TaMo3 (Immm); DFT-PBEsol; formation enthalpy -0.13 eV/atom
CuHg2BSe2S2 (P-4), 2 + 2 superlattice; DFT (r2SCAN); formation enthalpy -0.25 eV/atom
orthorhombic WPtRhCo (Pma2), 2 + 2 superlattice; SevenNet-0 (machine-learned potential); formation enthalpy -0.25 eV/atom
Sr2CeZrN4 (P2/c), 2 + 2 superlattice; SCAN+rVV10 (remark: doubtful: it includes the strain energy of another functional's geometry); formation enthalpy -1.57 eV/atom
monoclinic In2Ga2PN2Sb (C2), 1 + 1 superlattice; MACE-MPA-0 (machine-learned potential); formation enthalpy -0.02 eV/atom
orthorhombic V5Ru (Cmmm); hybrid DFT (HSE06); formation enthalpy -0.31 eV/atom
orthorhombic YGe3 (Cmcm); MACE-MPA-0 (machine-learned potential); formation enthalpy -0.47 eV/atom
V2Co3Rh3 (R-3m), 1 + 1 superlattice; DFT (r2SCAN); formation enthalpy -0.15 eV/atom
monoclinic Zr6Si2BC (C2/m), 1 + 1 superlattice; r2SCAN-L (remark: doubtful: it includes the strain energy of another functional's geometry); formation enthalpy -0.74 eV/atom
B2 IrAl; DFT (r2SCAN); formation enthalpy -1.06 eV/atom; vs observed: formation enthalpy = -185.5 kJ/mol, or -0.9613 eV/atom (powder, direct synthesis calorimetry)
orthorhombic AlGaSSe2 (Pmm2), 2 + 2 superlattice; PET-OMat-S (machine-learned potential); formation enthalpy -0.75 eV/atom
tetragonal Mo4IrRhCo2 (P4/mmm), 1 + 1 superlattice; DFT (r2SCAN); formation enthalpy -0.03 eV/atom